Calculated properties

crystal	space group	functional	remark	computed energy band gap [eV]	observed
KSbS2	C2/c	DD-r2SCANH with spin-orbit coupling	-	2.6	band gap = 1.67 eV (polycrystal, 300 K, database entry flagged as not calculated)
Cs2Cd6As5	R-3m	r²SCAN	-	0.0	-
NbB2 (niobium diboride)	I4_1/amd	GGA-PBEsol	-	0.0	NbB2 (phase not stated): band gap = 0 eV (metallic, no gap)
BaLa2S4	I-42d	HSE	-	3.0	-
orthorhombic lithium magnesium nitride	-	HSE	-	3.5	LiMgN (alloy, Fm-3m): band gap = 3.2 eV (photoacoustic spectroscopy)
Lu2BN2	Cmcm	r²SCAN	-	0.0	-
LiPdCu	Cmmm	r²SCAN	-	0.0	-
LaAcO2Te	Cmcm	r²SCAN	-	2.6	-
Zn2AlSbSe2	Imm2	HSE	-	1.7	-
Ba4Sb2ICl	R-3m	HSE	-	1.5	-
AgCd(NO2)3	C2	GW (G₀W₀@r2SCAN)	-	4.4	-
Tm2MgGe2	P4/mbm	r²SCAN	4f levels left out	0.0	-
NaSr2SbO	P4/mmm	DD-RSH-CAM with spin-orbit coupling	-	1.1	-
LiF (lithium fluoride)	P6_3/mmc	r²SCAN	-	8.5	LiF (NaCl structure, Fm-3m): band gap = 13.6 eV
LaBi2O4Br	P4/mmm	HSE	-	2.1	-
Ruddlesden-Popper distrontium titanate	-	HSE	-	3.6	band gap = 3.33 eV (Ruddlesden-Popper n=1 layered perovskite, tetragonal, powder, UV-Vis diffuse reflectance)
K3PdF5	Pnma	HSE	-	3.6	-
RbAsS2	Cc	r²SCAN	-	2.2	-
BiCuSeCl2	Cmcm	HSE	-	1.7	BiCuSeCl2 (Pnma): band gap = 1.33 eV (powder, 300 K, diffuse reflectance)
Zn3PF3	I4mm	HSE	-	3.8	-
Li2Si2O5 (LS2)	Ccc2	HSE	-	7.1	-
CsAuTe	P-6m2	r2SCAN+rVV10	-	0.0	-
Cs4ZnP2	R-3m	HSE	-	1.6	-
(NF3)(BrF5)	Cmc2_1	HSE	-	5.6	-
Li3Th(CN2)3(N3)	R-3m	HSE	-	4.8	-
SnI3Cl3	P-1	HSE	-	2.2	-
BiGaO3	P4mm	HSE	-	3.0	-
NaLiV2O6	C2/c	HSE	-	4.7	-
LaTiNbO6	Cc	DD-r2SCANH with spin-orbit coupling	-	5.7	-
Ga3SbP2	Imm2	HSE	-	1.4	Ga3SbP2 (alloy, F-43m): band gap = 1.65 eV (film)
Mg(IO3)2 (magnesium iodate)	P3	HSE	-	4.8	-
Tl2Ba3N4	Pnna	HSE	-	1.5	-